| formula | space group | system | measured | method | remark | result |
|---|---|---|---|---|---|---|
| SnAl₂SrO₆ | #164 | - | - | rSCAN | - | m_e* 0.42 m_e |
| γ′-trinickel aluminide | - | +0.8% axial strain in the [001] direction | - | MEAM (force field) | - | V/N 11.4 A^3/atom |
| MoW₂NbSi₈ | #65 | +3% (100) biaxial strain | - | DFT (PBEsol) | doubtful: the average over energy may be far from the value at the Fermi level itself, and can even change the other way | density of states within about 0.4 eV of the Fermi energy 0.253 states/eV per atom |
| CuAl₂ | #164 | - | CuAl2 (I4/mcm): volume = 14.96 Å³/atom (diffraction) | PET-OMat-S (machine-learned potential) | - | V/N 14.7 A^3/atom |
| GaIn₃P₂As₂ | #8 | -1.6% (010) biaxial strain | - | DFT (PBE) | - | unit-cell parameter a 13.74 angstrom; lattice constant b 4.251 angstrom; c-axis length 7.205 angstrom; ρ_calc 5.016 g/cm3; average nearest-neighbor distance 2.501 angstrom; shortest As nearest-neighbour distance 2.489 angstrom |
| alpha-MgH2 | P42/mnm | - | bulk modulus = 43 GPa (give or take 2, at room temperature) | DFT (LDA) | - | bulk elastic modulus 55 GPa |
| Sc₂SrB₂O₇ | #155 | - | - | DFT (LDA) | - | V/N 15.8 A^3/atom |
| Zn₂SSe | #156 | under 1 GPa | - | hybrid DFT (HSE06) | - | computed direct band gap 2.521 eV |
| ZrCdCu₂Se₄ | #121 | - | - | DFT (PBEsol) | - | computed band-gap energy 0.73 eV |
| Cs3Bi | Fm-3m | at 2 GPa | Cs3Bi (phase not stated) at ambient pressure: density = 5 g/cm³ (X-ray density) | DFT (LDA) | - | unit-cell parameter a 8.631 angstrom; ρ_calc 6.279 g/cm3; average nearest-neighbor distance 3.737 angstrom; mean Bi-site bond distance (CN = 8) 3.737 angstrom |
| aluminium monoxycarbide | #187 | under 9 GPa | - | DFT (LDA) | - | V/N 9.7 A^3/atom |
| 4H-carborundum | - | initial symmetry P63mc | - | PW91 | - | energy relative to the R3m phase 0.35 meV per atom |